First-principles data

| Formula | Symmetry | Functional | Volume per atom [Å³ per atom] | observed |
|---|---|---|---|---|
| Ga<sub>2</sub>InP<sub>3</sub> | Imm2, #44 | PET-MAD-S 1.6 (machine-learned potential) | 21.9 | - |
| CuPt-ordered In2PAs | R3m | r²SCAN | 27.1 | - |
| Cd<sub>3</sub>MgO<sub>4</sub> | Amm2, #38 | MACE-MPA-0 (machine-learned potential) | 16.5 | - |
| Sn<sub>2</sub>NiCo<sub>2</sub>S<sub>2</sub> | C2/m, #12 | PBEsol | 15.2 | - |
| stishovite (SiO2) | P42/mnm | BKS (force field) | 7.6 | volume = 7.77 Å³/atom (300 K, diffraction) |
| LiI<sub>3</sub>O<sub>8</sub> | P-4, #81 | PBE | 15.7 | - |
| Nb<sub>4</sub>AsP<sub>3</sub> | Cm, #8 | PET-OMat-S (machine-learned potential) | 16.6 | - |
| SrBaF<sub>4</sub> | R-3m, #166 | LDA | 17.0 | - |
| AlWSb | Fmm2, #42 | PET-OMat-S (machine-learned potential) | 17.4 | - |
| Au<sub>3</sub>Ni | C2/m, #12 | EAM (force field) | 15.7 | - |
| GaScY<sub>2</sub>N<sub>4</sub> | Cm, #8 | PBEsol | 12.6 | - |
| Na<sub>2</sub>SeO<sub>4</sub> | Fddd, #70 | PBE | 14.8 | volume = 13.94 Å³/atom (diffraction) |